Computed values

formula  space group  system  measured  functional  remark  result
orthorhombic NiCoBa2N2  Pmmm, no. 47  -  -  PBEsol  -  magnetic moment 0.00 μ_B/atom
monoclinic ordered Si2.5Ge1.5C  Cm, no. 8  9 GPa  -  PET-MAD-S 1.6 (machine-learned potential)  -  volume 15.3 A^3/atom
tetragonal Sc2CdO4  P-42m, no. 111  -  -  RPA@r2SCAN  -  formation enthalpy -2.74 eV atom⁻¹
orthorhombic Ga4CO4  Cmc2_1, no. 36  -  -  r2SCAN  -  CBM effective mass 0.28 mₑ
Mg2STe  P1  -  -  r2SCAN  -  volume 27.6 A^3/atom
rhombohedral thallium(I) oxide (Tl2O)  R-3m, no. 166  uniaxially strained by -0.75% along [11-20]  -  rev-vdW-DF2  doubtful  CBM effective mass 0.16 mₑ
rhombohedral Ti6CSb  R-3, no. 148  -  -  PBEsol  -  formation enthalpy -0.45 eV atom⁻¹
cubic NiCr4InSe8  F-43m, no. 216  uniaxially strained by +0.75% along [001]  -  HSE06  doubtful  largest local spin magnetic moment μ_spin 3.209 Bohr magnetons
Au3Al  Immm  -  -  r2SCAN  -  computed energy band gap 0.00 eV
Ca4BiSe2Cl  I4/mmm  -  -  LDA  -  bulk modulus 48 GPa
orthorhombic CClN  Pmmn, no. 59  4.5 GPa  CClN (Pmmn) at ambient pressure: volume 21.63 Å³/atom (diffraction)  PBEsol+D3(BJ)  -  volume 14.7 A^3/atom
rhombohedral ordered Si0.2Ge0.8  R-3m, no. 166  -  -  r2SCAN  -  volume 22.2 A^3/atom
Fe7Ru  Fm-3m  -  -  SevenNet-l3i5 (machine-learned potential)  -  lowest zone-centre optic mode frequency (negative when imaginary) 32.13 cm⁻¹
cubic krypton (Kr)  Im-3m, no. 229  -  -  GLLB-SC  doubtful  hole conductivity effective mass (directional harmonic mean) 3.607 mₑ
Ti2NbCo6Ni3  R3m  -  -  SevenNet-l3i5 (machine-learned potential)  without LO-TO splitting  highest Γ-point phonon frequency 270 cm⁻¹
monoclinic TiGeSi2O8  Pm, no. 6  -  -  mTASK  -  hole conductivity effective mass (directional harmonic mean) 1.505 mₑ